Simulation summary

With r²SCAN, we obtain for a neutral As vacancy (site 1 of 2) in monoclinic In5As2Sb3 (space group Cm) (30-atom cell) a calculated ε(lowest unoccupied) − ε(highest occupied) of 0.000 eV.
Calculations on a two-dimensional structure of hafnium selenide (HfSe2) (under -0.8% of biaxial strain in its plane) with GGA-PBE yield a CBM depth below vacuum of 5.0 eV.
With HSE06@PBE, we obtain for the (11-20) facet of trigonal indium aluminum phosphide (In3AlP4) (space group P3m1) (8.1 Å film) a calculated smallest valence-to-conduction band gap at the same k-point of 2.446 eV. When In3AlP4 (alloy, P63mc) is measured, the band gap is 2.05 eV (nanostructure, 300 K, cathodoluminescence).
With GGA-PBEsol, we obtain for the (0 0 1) facet of orthorhombic ScLaO3 (11.3 Å film) a calculated band gap of 3.6 eV. Experimentally, bulk ScLaO3 (Pnma) has a band gap of 6.0 eV (onset of optical conductivity).
Calculations on a two-dimensional structure of monoclinic hafnium vanadium sulfide (HfVS4) (space group P2/m) (1 layer) with PBE+D3(BJ) yield an electronic density of states near the Fermi level (within about 0.2 eV) of 0.462 states/eV per atom, a spin polarization ratio near the Fermi energy of 90.94 % and a largest atomic spin magnetic moment of 1.031 μB.
Calculations on monoclinic Pb2Ge2Se2STe3 (space group Cm) with r²SCAN (remark: doubtful: it includes the strain energy of another functional's geometry) yield a formation energy referenced to the Cm phases of Pb2Ge2Se3Te3 and Pb2Ge2S3Te3 of -9.196 meV/atom.
With vdW-DF-C09, we obtain for a Cd-on-Na substitution in orthorhombic NaSi2N3 (space group Cmc21) (25% Cd) a calculated width of the largest electronic gap close to EF of 2.242 eV and a calculated ε(lowest unoccupied) − ε(highest occupied) of 0.000 eV.
Calculations on orthorhombic tungsten hafnium oxide (WHfO4) (space group Cmmm) with vdW-DF-C09 (remark: doubtful) yield an electronic density of states near the Fermi level (within about 0.4 eV) of 0.626 states/eV per atom.
With LDA, we obtain for a neutral S vacancy (next to 3 In) in rhombohedral In2ZnS4 (28-atom cell) a calculated ε(lowest unoccupied) − ε(highest occupied) of 0.036 eV.
With GGA-PBEsol, we obtain for the (1 1 0) facet of cubic BN (space group F-43m) (9.0 Å film) (remark: doubtful: it includes the strain energy of another functional's geometry) an E_surf of 3.1 J/m².
With r²SCAN+D4, we obtain for orthorhombic B3PN2 (space group Cmc21) a mh* (harmonic average over directions) of 0.681 m_e, a maximum zone-centre phonon frequency ω_max of the modelled cell of 1004 cm-1 and a formation energy referenced to the P63mc phases of BN and BP of 429.7 meV/atom.
Calculations on the (0 1 0) facet of orthorhombic tantalum oxide (Ta2O5) (space group Cmmm) (19.7 Å film) with LAK yield a calculated smallest valence-to-conduction band gap at the same k-point of 2.387 eV. In the lab, bulk Ta2O5 (Amm2) shows a band gap of 4.0 eV (powder, diffuse reflectance).
With GGA-PBEsol, we obtain for a Ru-on-Co substitution (next to 9 Co and 3 Pd) in rhombohedral intermetallic Co5Pd (space group R32) (1 in 20) a substitution energy of 0.7 eV.
With MACE-MPA-0 (machine-learned potential), we obtain for monoclinic BaSeO3 (space group P21/m) a V/N of 19 Å3/atom.
Calculations on the (1 0 0) facet of tetragonal intermetallic MnFeNi2 (space group I-4m2) (7.0 Å film) with LDA (remark: not the ground state; doubtful) yield a calculated band gap of 0.0 eV.
Calculations on neutral interstitial As in trigonal Ga2PAs (space group P3m1) (36-atom cell) with GGA-PBEsol yield a displacement d_max of the most displaced host atom of 0.930 angstrom.